Nb2CS2 (P-3m1): theory against experiment

Volume: experiment: 15.82 Å³/atom (diffraction) | calculated: DFT (PBE) 17.77 Å³/atom